Calculated properties

Within DFT-PBE, ordered Mg0.5Zn0.5Te (space group R3m) is found to have a bulk modulus B of 36 GPa. Within DFT (LDA), SnGe10Si (space group Pm) (under +0.75% shear between [001] and [010]) is found to have a DOS near E_F (about ±0.4 eV) of 0.057 states/eV per atom, a total energy per atom referenced to zero strain of 0.171 meV atom⁻¹ and a shear stress of 0.319 GPa. Ru3O (space group P-31c) was studied in PET-OMAD-S (machine-learned potential), where its atomic volume equals 12.1 Å³ per atom. CoFe2 (space group Fmmm) (+1.5% biaxial strain parallel to (010)) was studied in DFT-PBEsol, where its a-axis lattice constant equals 2.831 Å, its unit-cell edge length b equals 3.923 Å, its lattice constant c equals 12.05 Å, its mass per unit volume equals 8.468 g/cm3, its mean nearest-neighbour distance equals 2.419 Å and its shortest bond length from Co to its first coordination sphere equals 2.419 Å. Within MACE-MPA-0 (machine-learned potential), Fe4Co3Mn (space group P4/mmm) is found to have a polycrystalline shear modulus in the Voigt-Reuss-Hill approximation of 92.94 GPa, a modulus of elasticity (Hill average) of 236.3 GPa, a single-crystal elastic constant C11 of 242.6 GPa, a single-crystal elastic constant C12 of 137.9 GPa, a single-crystal elastic constant C13 of 138.2 GPa and a single-crystal elastic constant C33 of 235.3 GPa. ZnCaC2O6 (space group R-3) was studied in mBJ, where its direction-averaged hole mass m_h (harmonic mean) equals 2.721 m₀. Sr2RuO2S2 (space group Imm2) was studied in DFT (r2SCAN), where its formation enthalpy equals -1.75 eV per atom. Co7Ru (space group Amm2) was studied in DFT-PBE, where its formation enthalpy equals 0.07 eV per atom. Within DFT-PBE, Sr4Cd4Pb3Te3 (space group Cm) is found to have a formation enthalpy of -0.59 eV per atom. Within rev-vdW-DF2, a sheet of GeSc2Se4 (strained -0.75% along both in-plane axes) (remark: doubtful) is found to have an electron affinity χ of 5.18 eV. In the lab, GaLiS2 (Pna21) shows a volume of 20.01 Å³/atom (diffraction). Within PET-OMat-S+D3(BJ) (machine-learned potential), GaLiS2 (space group Fdd2) is found to have an atomic volume of 19.5 Å³ per atom. Within r2SCAN+rVV10, a sheet of TlI (strained +3% along both in-plane axes) (remark: without LO-TO splitting) is found to have a highest optical phonon frequency at Γ of 95 cm-1. Mg3B2O6 (space group Pnnm) was studied in PBE0@PBE, where its theoretical E_gap equals 8.05 eV. Experiment gives unstrained CsCl (Pm-3m) a band gap of 8.0 eV. B2 CsCl (-0.5% biaxial strain parallel to (111)) was studied in PBE0@PBE, where its theoretical E_gap equals 7.41 eV. Within PBE+U, Rb4Co2O5 (space group C2/c) is found to have an atomic volume of 20.3 Å³ per atom. Ti3SrBa2O9 (space group Pm) (+2.4% equibiaxial strain in (001), other strain components zero) was studied in DFT-PBEsol, where its total energy per atom referenced to zero strain equals 12.85 meV atom⁻¹ and its avg. in-plane stress (+ = tension) equals 6.741 GPa.